{"formula": "orthorhombic tridymite (silica)", "sg": "C2221", "experiment": "a = 5.034, b = 8.755, c = 8.212 Å (diffraction, on the paper's own axes), density 2.26 g/cm³ (α-tridymite, natural mineral)", "xc": "GGA-PBE", "unit-cell edge length a [Å]": 5.034, "unit-cell parameter b [Å]": 8.902, "lattice constant c [Å]": 8.417, "mass density [g cm⁻³]": 2.116, "average nearest-neighbor distance ⟨dNN⟩ [Å]": 1.631, "d_min(O–first shell) [Å]": 1.625}
{"formula": "tetragonal lutetium oxyiodide", "sg": "P4/nmm", "case": "under biaxial strain of -1% in the (001) plane", "experiment": "unstrained LuOI (P4/nmm): a = 3.85 Å", "xc": "PBE+D3(BJ)", "unit-cell edge length a [Å]": 3.816, "lattice constant c [Å]": 9.143, "mass density [g cm⁻³]": 7.927, "average nearest-neighbor distance ⟨dNN⟩ [Å]": 2.565, "d_min(I–first shell) [Å]": 3.292, "d_max from I to its first coordination shell [Å]": 4.170}
{"formula": "orthorhombic nickel diantimonide", "sg": "Pnnm", "case": "under biaxial strain of +0.8% in the (010) plane", "experiment": "NiSb2 (Pnnm): a = 5.184, b = 6.318, c = 3.481 Å (diffraction, on the paper's own axes); unstrained NiSb2 (marcasite, Pnnm): density 8.01 g/cm³ (298 K)", "xc": "r²SCAN", "unit-cell edge length a [Å]": 5.252, "unit-cell parameter b [Å]": 6.286, "lattice constant c [Å]": 3.888, "mass density [g cm⁻³]": 7.820, "average nearest-neighbor distance ⟨dNN⟩ [Å]": 2.542, "d_min(Sb–first shell) [Å]": 2.542}
{"formula": "trigonal Hf2ZrSSe5", "sg": "P3m1", "case": "under biaxial strain of +1.5% in the (0001) plane", "xc": "PBE+D3(BJ)", "unit-cell edge length a [Å]": 3.762, "lattice constant c [Å]": 17.92, "mass density [g cm⁻³]": 6.617, "average nearest-neighbor distance ⟨dNN⟩ [Å]": 2.655, "d_min(Se–first shell) [Å]": 2.676, "d_max from Se to its first coordination shell [Å]": 2.708}
{"formula": "cubic strontium titanium tin oxide (Sr2TiSnO6)", "sg": "Fm-3m", "xc": "GGA-PBE", "unit-cell edge length a [Å]": 8.045, "mass density [g cm⁻³]": 5.586, "average nearest-neighbor distance ⟨dNN⟩ [Å]": 2.151, "d_min(O–first shell) [Å]": 1.966, "d_max from O to its first coordination shell [Å]": 2.056}
{"formula": "ScGaAl2N4", "sg": "P3m1", "case": "+1.5% biaxial strain in the (0001) plane", "xc": "GGA-PBEsol", "unit-cell edge length a [Å]": 3.262, "lattice constant c [Å]": 10.25, "mass density [g cm⁻³]": 3.947, "average nearest-neighbor distance ⟨dNN⟩ [Å]": 1.935, "d_min(Ga–first shell) [Å]": 1.973, "d_max from Ga to its first coordination shell [Å]": 1.973}
{"formula": "Ta2Nb2V2C5N", "sg": "Pm", "case": "+2% biaxial strain in the (001) plane", "xc": "GGA-PBEsol", "unit-cell edge length a [Å]": 5.136, "unit-cell parameter b [Å]": 5.947, "lattice constant c [Å]": 4.987, "mass density [g cm⁻³]": 9.074, "average nearest-neighbor distance ⟨dNN⟩ [Å]": 2.087, "d_min(Nb–first shell) [Å]": 2.154}
{"formula": "rhombohedral sodium bismuth sulfide", "sg": "R-3m", "case": "under biaxial strain of -0.8% in the (0001) plane", "xc": "GGA-PBEsol", "unit-cell edge length a [Å]": 3.981, "lattice constant c [Å]": 20.30, "mass density [g cm⁻³]": 5.293, "average nearest-neighbor distance ⟨dNN⟩ [Å]": 2.833, "d_min(S–first shell) [Å]": 2.812, "d_max from S to its first coordination shell [Å]": 2.897}
{"formula": "CrSb2", "sg": "Fdd2", "case": "+3% biaxial strain in the (010) plane", "experiment": "unstrained CrSb2 (loellingite, Pnnm): density 7.24 g/cm³", "xc": "GGA-PBE", "unit-cell edge length a [Å]": 12.41, "unit-cell parameter b [Å]": 13.63, "lattice constant c [Å]": 6.842, "mass density [g cm⁻³]": 6.784, "average nearest-neighbor distance ⟨dNN⟩ [Å]": 2.744, "d_min(Sb–first shell) [Å]": 2.744}
{"formula": "Pb4Zn2SeTe5", "sg": "Pm", "case": "+0.5% uniaxial strain along [100]", "xc": "GGA-PBE", "unit-cell edge length a [Å]": 7.818, "unit-cell parameter b [Å]": 4.460, "lattice constant c [Å]": 12.30, "mass density [g cm⁻³]": 6.689, "average nearest-neighbor distance ⟨dNN⟩ [Å]": 2.849, "d_min(Se–first shell) [Å]": 2.930}
{"formula": "tetragonal lithium tantalum niobium selenide (Li2TaNbSe6)", "sg": "P4/m", "case": "at 6 gigapascals", "xc": "GGA-PBE", "unit-cell edge length a [Å]": 6.590, "lattice constant c [Å]": 4.953, "mass density [g cm⁻³]": 5.880, "average nearest-neighbor distance ⟨dNN⟩ [Å]": 2.563, "mean distance between the selenium site and the 2 closest atoms [Å]": 2.507}
{"formula": "monoclinic Ni-Zn-Al compound NiZnAl2", "sg": "P21/m", "case": "under biaxial strain of +1% in the (010) plane", "xc": "GGA-PBE", "unit-cell edge length a [Å]": 6.309, "unit-cell parameter b [Å]": 2.889, "lattice constant c [Å]": 6.366, "mass density [g cm⁻³]": 5.109, "average nearest-neighbor distance ⟨dNN⟩ [Å]": 2.486, "d_min(Ni–first shell) [Å]": 2.435}
{"formula": "rhombohedral scandium bismuth iron oxide (ScBi2FeO6)", "sg": "R3", "case": "under biaxial strain of -2% in the (0001) plane", "xc": "GGA-PBE", "unit-cell edge length a [Å]": 5.601, "lattice constant c [Å]": 14.62, "mass density [g cm⁻³]": 7.710, "average nearest-neighbor distance ⟨dNN⟩ [Å]": 2.064, "d_min(Fe–first shell) [Å]": 1.968, "d_max from Fe to its first coordination shell [Å]": 2.171}
{"formula": "ZrTiN2", "sg": "R-3m", "case": "+3% biaxial strain in the (0001) plane", "xc": "GGA-PBEsol", "unit-cell edge length a [Å]": 3.196, "lattice constant c [Å]": 29.68, "mass density [g cm⁻³]": 6.340, "average nearest-neighbor distance ⟨dNN⟩ [Å]": 2.209, "d_min(N–first shell) [Å]": 2.168, "d_max from N to its first coordination shell [Å]": 2.273}
{"formula": "CuMn2BiTe4", "sg": "Cm", "case": "+4.5% biaxial strain in the (010) plane", "xc": "GGA-PBE", "unit-cell edge length a [Å]": 15.78, "unit-cell parameter b [Å]": 4.291, "lattice constant c [Å]": 8.168, "mass density [g cm⁻³]": 5.429, "average nearest-neighbor distance ⟨dNN⟩ [Å]": 2.747, "d_min(Bi–first shell) [Å]": 3.049}
{"formula": "hexagonal magnesium cobalt zinc silicide (Mg3CoZn9Si5)", "sg": "P-62m", "xc": "GGA-PBE", "unit-cell edge length a [Å]": 7.273, "lattice constant c [Å]": 6.181}
{"formula": "SnSb2Te4", "case": "two-dimensional (2D) nanosheet", "xc": "GGA-PBEsol", "unit-cell edge length a [Å]": 4.291, "average nearest-neighbor distance ⟨dNN⟩ [Å]": 3.039, "thickness between the outermost atoms [Å]": 11.02, "d_min(Te–first shell) [Å]": 2.982, "d_max from Te to its first coordination shell [Å]": 3.158}
{"formula": "ZrNi4As2", "sg": "P42/mnm", "xc": "GGA-PBE", "unit-cell edge length a [Å]": 7.080, "lattice constant c [Å]": 3.752}
{"formula": "rhombohedral cobalt nickel silicide (Co3NiSi8)", "sg": "R-3m", "case": "at 20 gigapascals", "xc": "GGA-PBE", "unit-cell edge length a [Å]": 3.679, "lattice constant c [Å]": 36.11, "mass density [g cm⁻³]": 5.416, "average nearest-neighbor distance ⟨dNN⟩ [Å]": 2.235, "d_min(Si–first shell) [Å]": 2.214, "d_max from Si to its first coordination shell [Å]": 2.611}
{"formula": "orthorhombic SrFeOS", "sg": "Pmmm", "xc": "GGA-PBE", "unit-cell edge length a [Å]": 3.960, "unit-cell parameter b [Å]": 4.118, "lattice constant c [Å]": 4.598, "mass density [g cm⁻³]": 4.241, "average nearest-neighbor distance ⟨dNN⟩ [Å]": 2.279}
{"formula": "IrPt3Ge2Si2", "sg": "Pm", "case": "+2% biaxial strain in the (001) plane", "xc": "GGA-PBE", "unit-cell edge length a [Å]": 5.722, "unit-cell parameter b [Å]": 3.744, "lattice constant c [Å]": 6.042, "mass density [g cm⁻³]": 12.56, "average nearest-neighbor distance ⟨dNN⟩ [Å]": 2.453, "d_min(Pt–first shell) [Å]": 2.398}
{"formula": "2H-SiGe", "xc": "GGA-PBEsol", "unit-cell edge length a [Å]": 3.899, "lattice constant c [Å]": 6.439, "mass density [g cm⁻³]": 3.946, "average nearest-neighbor distance ⟨dNN⟩ [Å]": 2.392, "shortest interatomic distance involving Si [Å]": 2.392}
{"formula": "2H-copper indium oxide", "sg": "P63/mmc", "case": "under biaxial strain of +3.6% in the (0001) plane", "xc": "GGA-PBE", "unit-cell edge length a [Å]": 3.481, "lattice constant c [Å]": 11.39, "mass density [g cm⁻³]": 5.846, "average nearest-neighbor distance ⟨dNN⟩ [Å]": 1.941, "d_min(Cu–first shell) [Å]": 1.838, "d_max from Cu to its first coordination shell [Å]": 1.838}
{"formula": "monoclinic tantalum niobium molybdenum arsenide (TaNbMo2As4)", "sg": "Pm", "case": "under biaxial strain of -1.2% in the (001) plane", "xc": "GGA-PBE", "unit-cell edge length a [Å]": 6.044, "unit-cell parameter b [Å]": 3.414, "lattice constant c [Å]": 6.607, "mass density [g cm⁻³]": 9.323, "average nearest-neighbor distance ⟨dNN⟩ [Å]": 2.549, "d_min(Ta–first shell) [Å]": 2.573}